Calculated properties

Q: What does r²SCAN+D3(BJ)+SOC give for stannite Cu2HgGeS4 (I-42m) (-1% uniaxial strain along [100])?
A: The mean atomic volume is 19 Å3/atom.
In the lab, unstrained Cu2HgGeS4 (I-42m) shows a volume of 19.84 Å³/atom (diffraction).

Q: What does PBEsol give for GeSnSTe (R3m)?
A: The mean atomic volume is 25 Å3/atom.

Task: estimate the PBEsol result for Zr4Fe2Pt2SbAs3 (C2) (-3% biaxial strain in the (100) plane).
Answer: mean atomic volume 18 Å3/atom

Q: What does PBEsol give for MnUBa₂S₆ (Fm3̄m)?
A: The mean atomic volume is 24 Å3/atom.

Task: estimate the PET-OMAD-S+D3(BJ) (machine-learned potential) result for beta-PbO (Pbcm) (-0.8% uniaxial strain along [001]).
Answer: mean atomic volume 18 Å3/atom
Experiment gives unstrained PbO (Pbcm) a volume of 19.08 Å³/atom (diffraction).

Task: estimate the r²SCAN result for Pt5Zn3 (Cmmm) (+1% uniaxial strain along [001]).
Answer: mean atomic volume 15 Å3/atom

Q: What does HSE06 give for Y2IrPd3 (R-3m) (at 8 GPa)?
A: The mean atomic volume is 17 Å3/atom.

Task: estimate the PET-OMAD-S (machine-learned potential) result for ordered Cd₀.₁₂₅Hg₀.₃₇₅Zn₀.₅Se (P3m1).
Answer: mean atomic volume 25 Å3/atom

Q: What does PBEsol give for Cu₃Co₄ (R3̄m)?
A: The mean atomic volume is 11 Å3/atom.

Task: estimate the MACE-MPA-0 (machine-learned potential) result for TlY₂RbSe₄ (P6̄m2) (-1% biaxial strain in the (11-20) plane).
Answer: mean atomic volume 30 Å3/atom

Q: What does HISS give for Mg2RhAl (P63/mmc)?
A: The mean atomic volume is 17 Å3/atom.

Q: What does PBEsol give for NpP (neptunium phosphide) (Fm3̄m)?
A: The mean atomic volume is 21 Å3/atom.

Task: estimate the MS-PBEl result for SnAl₂BaO₆ (P4/mmm).
Answer: mean atomic volume 11 Å3/atom

Task: estimate the TM result for Ga₄N₂AsSb (Pmm2) (remark: doubtful: the cell isn't fully relaxed).
Answer: mean atomic volume 18 Å3/atom

Q: What does MACE-MPA-0 (machine-learned potential) give for K₂UO₄ (potassium monouranate) (Cmmm)?
A: The mean atomic volume is 22 Å3/atom.
When K2UO4 (I4/mmm) is measured, the volume is 17.62 Å³/atom (diffraction).

Task: estimate the r²SCAN result for MnCoY₂CSi₂ (Cm).
Answer: mean atomic volume 15 Å3/atom

Q: What does r²SCAN give for Cu₄Ag₃Pt (Pmm2) (-0.75% biaxial strain in the (010) plane)?
A: The mean atomic volume is 14 Å3/atom.

Q: What does HSE06 give for PdCaBN (P4/nmm)?
A: The mean atomic volume is 14 Å3/atom.

Task: estimate the PBEsol result for Sn₂GeC₅ (Imm2).
Answer: mean atomic volume 14 Å3/atom

Q: What does r²SCAN+rVV10 give for Sn₄SiC₃ (P6̄m2)?
A: The mean atomic volume is 20 Å3/atom.

Q: What does PET-OMat-S (machine-learned potential) give for A15 niobium-three-tin (Pm3̄n)?
A: The mean atomic volume is 19 Å3/atom.
As measured, it has a volume of 18.64 Å³/atom (diffraction).

Q: What does r²SCAN give for Mg2Zn5O7 (Imm2) (Imm2 order with 29% unlike pairs)?
A: The mean atomic volume is 12 Å3/atom.

Task: estimate the AM05 result for InAuMg₂S₄ (Pmm2).
Answer: mean atomic volume 24 Å3/atom

Task: estimate the SevenNet-0 (machine-learned potential) result for ordered Mg₀.₂Cd₀.₄Zn₀.₄O (P1) (-2% biaxial strain in the (001) plane).
Answer: mean atomic volume 14 Å3/atom

Task: estimate the r²SCAN result for AlAgGeO₄ (I4̄).
Answer: mean atomic volume 14 Å3/atom

Q: What does r²SCAN+rVV10 give for Pb₃SnIn₂Fe₆ (Imm2) (at 9 GPa) (remark: not the ground state)?
A: The mean atomic volume is 17 Å3/atom.

Task: estimate the HSE06 result for Ga₂In₄P₅As (P3m1).
Answer: mean atomic volume 24 Å3/atom

Q: What does r²SCAN+D3(BJ) give for HCl (hydrogen chloride) (Pnma) (remark: doubtful: two programs disagree under rev-vdW-DF2)?
A: The mean atomic volume is 18 Å3/atom.
In experiments on HCl (Cmc21), the volume is 19.77 Å³/atom (diffraction).

Q: What does r²SCAN give for ordered ZnSn₀.₅Si₀.₅As₂ (I4̄2m)?
A: The mean atomic volume is 23 Å3/atom.

Q: What does MACE-MPA-0 (machine-learned potential) give for IrCaNaH₆ (P4/nmm)?
A: The mean atomic volume is 11 Å3/atom.

Q: What does PBEsol give for ZnPb₄Se₂Te₃ (I4mm)?
A: The mean atomic volume is 30 Å3/atom.

Q: What does PBEsol give for HgZnRu₂Cr (Pmmn)?
A: The mean atomic volume is 15 Å3/atom.